First-principles data

## cubic SrF2 (space group Fm-3m)
DFT (LDA) results
cell volume per atom: 15 A^3/atom
experiment: volume 16.26 Å³/atom (diffraction)

## Cd₆Se₅Te (space group Cm), +0.8% biaxial strain in the (100) plane
DFT (LDA) results
cell volume per atom: 28 A^3/atom

## CoCuAl (space group Pm), at 2.5 GPa
DFT-PBE results
cell volume per atom: 12 A^3/atom

## AlGa3Sb4 (space group P-43m), -2.4% biaxial strain in the (110) plane
DFT-PBE results
cell volume per atom: 29 A^3/atom

## GaAlN2 (space group P3m1), P3m1 order with 33% unlike pairs
DFT (LDA) results
cell volume per atom: 11 A^3/atom

## NaLiNb2O6 (space group R3), -1.5% uniaxial strain along [0001]
DFT-PBE results
cell volume per atom: 12 A^3/atom

## SnSi3C2Ge2 (space group Pmm2), +1.6% biaxial strain in the (001) plane
GFN1-xTB (tight binding) results
cell volume per atom: 17 A^3/atom

## LaCo₉Zn₂ (space group R3̄m)
DFT-PBE results
cell volume per atom: 13 A^3/atom

## ordered MnSe₀.₅Te₀.₅ (space group P2/m), -3% uniaxial strain along [001]
DFT (r2SCAN) results
cell volume per atom: 22 A^3/atom

## Ce₂CoZrO₆ (space group Fm3̄m)
DFT-PBE results
cell volume per atom: 13 A^3/atom

## InAl₂N₃ (space group Immm)
DFT-PBEsol results
cell volume per atom: 10 A^3/atom

## TeMoO₆ (space group Pmm2)
SevenNet-l3i5 (machine-learned potential) results
cell volume per atom: 14 A^3/atom